DFT results

H$_{4}$Hg$_{2}$N$_{2}$BrCl in Pmm2; PET-OMAD-S (machine-learned potential); atomic volume 15 Å³/atom
Fe$_{3}$Ni$_{5}$ in Cmmm; TM; density of states within about 0.2 eV of the Fermi energy 0.694 states/eV per atom; electron spin polarization in an energy window around E$_{F}$ -58.17 %; largest local magnetic moment (spin contribution) 2.787 μ_B
WMnFeZn in F-43m, on the lattice of WMnFeAl; MACE-MPA-0 (machine-learned potential); bulk modulus B$_{0}$ 224 GPa
C$_{3}$H$_{3}$BrN$_{2}$S$_{3}$ in P2$_{1}$/m, -0.5% (001) biaxial strain; rVV10; electron effective mass m* 3.68 m0
ZrGe$_{3}$O$_{8}$ in C2/m; DFT-LDA; atomic volume 10 Å³/atom
Ag$_{3}$Cu$_{4}$ in I4/mmm, -1% (001) biaxial strain; r2SCAN meta-GGA; atomic volume 14 Å³/atom
CaInAlSe$_{4}$ in I$\bar{4}$, +2% (100) biaxial strain; DFT-LDA; atomic volume 27 Å³/atom
CuGaCl$_{4}$ in I$\bar{4}$; WC (remark: without LO-TO splitting); highest optical phonon frequency at Γ 353 1/cm
TiRh2Al5 in Cm, +1.6% uniaxial strain along [001], other dimensions held; PET-MAD-S 1.6 (machine-learned potential); elastic strain energy 1.989 meV per atom; uniaxial stress (tension positive) 3.519 GPa
BaMn$_{2}$PBi in I4mm; r2SCAN meta-GGA (remark: not the ground state); net spin moment 0.9 μB/atom
SrLu$_{2}$HfO$_{6}$ in R$\bar{3}$, +1% (0001) biaxial strain; DFT (PBEsol); computed VBM–CBM gap 3.8 eV
C$_{4}$H$_{11}$NO$_{2}$ in P2$_{1}$/c, at 3 GPa; rVV10 (remark: doubtful: two programs disagree under rVV10); reciprocal of the direction-averaged inverse hole effective mass 1.395 m0
InGa$_{4}$N$_{5}$ in Cm, at 1.5 GPa; mTASK; computed VBM–CBM gap 1.8 eV; vs observed: In0.20Ga0.80N (alloy, P63mc): band gap 2.4 eV (film, 298 K, n-type, corrected for Fermi energy using interpolated electron mass, resonant Raman scattering)
YPd$_{5}$Al$_{4}$ in P4/mmm; PET-OMat-S (machine-learned potential); elastic modulus C$_{44}$ 57.02 GPa; Hill-averaged Poisson ratio 0.348; longitudinal sound velocity v$_{l}$ (polycrystalline) 4.919 km s⁻¹; transverse sound velocity v$_{t}$ of the polycrystalline aggregate 2.375 km s⁻¹; Θ$_{D}$ (elastic) 316.5 K
PuCoC$_{2}$ in Amm2, +2.25% (001) biaxial strain; r2SCAN meta-GGA; atomic volume 13 Å³/atom
Sc$_{2}$Ni$_{2}$Ge$_{3}$ in Cmcm; r2SCAN meta-GGA; density of states within about 0.4 eV of the Fermi energy 0.435 states/eV per atom
Pb$_{3}$SnS$_{4}$ in Cmmm, at 4.5 GPa; r2SCAN meta-GGA; atomic volume 24 Å³/atom
HfZr$_{4}$Zn$_{5}$ in P4/mmm, +1.6% uniaxial strain parallel to [100]; DFT (PBEsol); atomic volume 18 Å³/atom
macedonite (lead titanate), sheared by +2.25% between the [110] and [001] axes; DFT (PBEsol) (remark: doubtful: it relaxed to a cell whose proportions differ from the given one's by over 8%); reciprocal of the direction-averaged inverse hole effective mass 0.479 m0; elastic strain energy 1.104 meV per atom; τ 1.247 GPa
Hf$_{4}$Fe$_{4}$Cu$_{2}$Rh$_{2}$AlIn$_{3}$ in Fmm2, +1% (001) biaxial strain; r2SCAN meta-GGA (remark: doubtful); atomic volume 16 Å³/atom
Ru$_{2}$Ni in Pnma; MACE-MPA-0 (machine-learned potential); atomic volume 13 Å³/atom
molybdenum trioxide-II in P2$_{1}$/m, -1.5% (001) biaxial strain; r2SCAN+rVV10; atomic volume 12 Å³/atom; vs observed: unstrained MoO3 (Pnma): volume 12.68 Å³/atom (diffraction)
Sr$_{2}$Ca$_{2}$SiGe in Imma, -1.5% (001) biaxial strain; CHGNet 0.3.0+D3(BJ) (machine-learned potential) (remark: doubtful: it relaxed to a cell whose proportions differ from the given one's by over 8%); elastic strain energy 1.754 meV per atom; average in-plane stress (tensile positive) -0.616 GPa
Pt7Cu in Fm-3m, -1% uniaxial strain along [111]; HSE06 hybrid DFT; computed VBM–CBM gap 0.0 eV